Formula & Symmetry & System & Theory & Remark & Result & lab value \\
\hline
alpha-tungsten disilicide & - & - & PET-MAD-S 1.6 (machine-learned potential) & - & minimum optical phonon frequency ω$_{min}$ at the Γ point (imaginary modes negative) 274.0 1/cm & - \\
B1 barium sulfide & - & - & DFT (LDA) & - & theoretical E$_{g}$ 1.9 eV & band gap = 3.81 eV (NaCl type, single crystal, 2 K, indirect, X conduction band to Γ valence band) \\
cubic perovskite lead metastannate & - & optimized from Pm-3m input geometry & DFT (LDA) & - & theoretical E$_{g}$ 1.8 eV & PbSnO3 (Fd-3m): band gap = 2.8 eV (powder, UV-vis diffuse reflectance) \\
GaAlNAs & Pmm2, orthorhombic & - & DFT-r2SCAN & doubtful & density of states within about 0.2 eV of the Fermi energy 0.082 states/eV per atom & - \\
PtPdSi$_{2}$ & Pmn2$_{1}$, orthorhombic & - & SCAN & - & density of states within about 0.2 eV of the Fermi energy 0.251 states/eV per atom & - \\
TiS$_{2}$ (titanium disulfide) & - & 2D form & DFT (LDA) & doubtful & E$_{vac}$ − E$_{F}$ 5.9 eV & - \\
C15 ZrFe$_{2}$ & - & - & DFT-PBEsol & - & heat of formation -0.3 eV atom⁻¹ & formation enthalpy = -75 kJ/mol, or -0.26 eV/atom \\
Ta$_{2}$O$_{5}$ (tantalum pentoxide) & Cm, monoclinic & - & MACE-MPA-0 (machine-learned potential) & - & volume 13 Å^3/atom & Ta2O5 (Pmmm): volume = 12.73 Å³/atom (diffraction) \\
TaNbSe$_{5}$ & Amm2, orthorhombic & - & PET-OMat-S (machine-learned potential) & without LO-TO splitting & top zone-centre optical mode 238 1/cm & - \\
K$_{3}$ClI$_{2}$ & P-3m1, trigonal & (11-20)-plane biaxial strain: +1.2% & DFT-PBEsol & - & ε(0) 6 & - \\
Ga6N5P & P3m1 & - & DFT-PBEsol & - & volume 13 Å^3/atom & - \\
Ca$_{2}$Mg$_{3}$Si & R-3m, rhombohedral & - & PET-OMAD-S (machine-learned potential) & - & incompressibility 36 GPa & - \\
Mg$_{2}$GeSiN$_{4}$ & Pc, monoclinic & - & DFT (LDA) & - & heat of formation -1.2 eV atom⁻¹ & - \\
WSSe & P-6m2 & -3% biaxial strain in the (0001) plane & vdW-DF-cx & - & hole effective mass m$_{h}$* harmonically averaged over directions 0.708 m_0; strain energy E$_{s}$ 30.97 meV atom⁻¹; ⟨σ$_{∥}$⟩ (tension positive) -9.237 GPa & - \\
PdSi (palladium monosilicide) & F-43m, cubic & - & DFT-PBE & - & heat of formation 0.0 eV atom⁻¹ & PdSi (Pnma): formation enthalpy = -57.8 kJ/mol, or -0.3 eV/atom \\
YPbPS & P4/mmm, tetragonal & (001)-plane biaxial strain: -1.5% & r²SCAN+rVV10 & - & strain energy E$_{s}$ 7.844 meV atom⁻¹; ⟨σ$_{∥}$⟩ (tension positive) -3.564 GPa & - \\